Q: What does r2SCAN0 give for tetragonal bismuth chloride oxide (r2SCAN+rVV10 optimized structure)?
A: The calculated smallest direct band-gap energy Eg,dir is 5.12 eV.
When it is measured, the smallest direct gap is 3.5 eV (298 K, optical absorption).

Task: estimate the r2SCAN0 result for Bi12SiO20 in I23 (on the r2SCAN structure).
Answer: calculated smallest direct band-gap energy Eg,dir 4.92 eV

Q: What does r2SCAN+D4 give for alpha-quartz-type GaAsO4 in P3121?
A: The calculated smallest direct band-gap energy Eg,dir is 4.23 eV.

Q: What does PBE0 give for chalcopyrite CdSiAs2 in I-42d (on the r2SCAN structure)?
A: The calculated smallest direct band-gap energy Eg,dir is 2.02 eV.
Experimentally, CdSiAs2 (I-42d) has a band gap of 1.55 eV (chalcopyrite).

Q: What does DFT-HSE06 give for A-type cerium sesquioxide (structure from r2SCAN with a Hubbard U correction)?
A: The calculated smallest direct band-gap energy Eg,dir is 2.99 eV.
Experimentally, Ce2O3 (P-3m1) has a band gap of 2.4 eV.

Task: estimate the G₀W₀@PBE result for vacancy-ordered layered perovskite cesium bismuth bromide (r2SCAN+rVV10 optimized structure).
Answer: calculated smallest direct band-gap energy Eg,dir 3.92 eV
In the lab, it shows an optical gap of 2.6 eV (trigonal layered perovskite derivative, powder, UV-vis diffuse reflectance).

Task: estimate the RPBE result for rubidium chlorate in R3m, rhombohedral (remark: it relaxed far from the starting structure).
Answer: calculated smallest direct band-gap energy Eg,dir 5.56 eV

Task: estimate the G₀W₀@r2SCAN result for α-aluminum oxide (at the r2SCAN geometry).
Answer: calculated smallest direct band-gap energy Eg,dir 9.64 eV
Experimentally, it has a band gap of 9.0 eV (sapphire).

Task: estimate the vdW-DF2 result for alpha-cesium chloride.
Answer: calculated smallest direct band-gap energy Eg,dir 4.84 eV
In the lab, it shows a band gap of 8.3 eV (CsCl type, mostly low-temperature values).

Q: What does DD-RSH-CAM with spin-orbit coupling give for Tl2TeBr6 in P4/mnc (on the r2SCAN+rVV10 structure)?
A: The calculated smallest direct band-gap energy Eg,dir is 3.20 eV.
As measured, it has an optical gap of 2.06 eV (optical).

Task: estimate the DFT-PBE result for Gd3Ga5O12 in Ia-3d.
Answer: calculated smallest direct band-gap energy Eg,dir 3.17 eV
When Gd3Ga5O12 (Ia-3d) is measured, the band gap is 5.66 eV (single crystal, spectroscopic ellipsometry and transmittance).

Q: What does B3LYP give for baryte (barium sulfate)?
A: The calculated smallest direct band-gap energy Eg,dir is 8.22 eV.

Q: What does DFT-PBEsol give for α-tellurium dioxide?
A: The calculated smallest direct band-gap energy Eg,dir is 2.94 eV.
Measurements on it find a smallest direct gap of 3.79 eV (alpha-TeO2 (paratellurite), powder, diffuse reflectance spectroscopy).

Task: estimate the DFT-HSE06 result for Ba2V4Te3O18 in C2/c, monoclinic (at the r2SCAN geometry).
Answer: calculated smallest direct band-gap energy Eg,dir 4.25 eV

Q: What does DFT-HSE06 give for cerussite (PbCO3) in Pnma?
A: The calculated smallest direct band-gap energy Eg,dir is 4.92 eV.
As measured, it has a band gap of 4.4 eV.

Q: What does HSE06+D3 give for CsCl-type CsBr in Pm-3m?
A: The calculated smallest direct band-gap energy Eg,dir is 5.86 eV.
In the lab, it shows a band gap of 7.3 eV.